DFT results

Compound & Symmetry & Case & Method & Theoretical E$_{gap}$ [eV] & experiment \\
\hline
HfTe$_{5}$ & Cmcm & -1.5% uniaxial strain along [001] & rev-vdW-DF2 & 0.00 & unstrained HfTe5 (Cmcm): band gap = 0.03 eV (single crystal, 185 K, ARPES) \\
Ta$_{2}$WN$_{3}$ & P3 & -3% biaxial strain in the (0001) plane & r2SCAN+rVV10 & 0.00 & - \\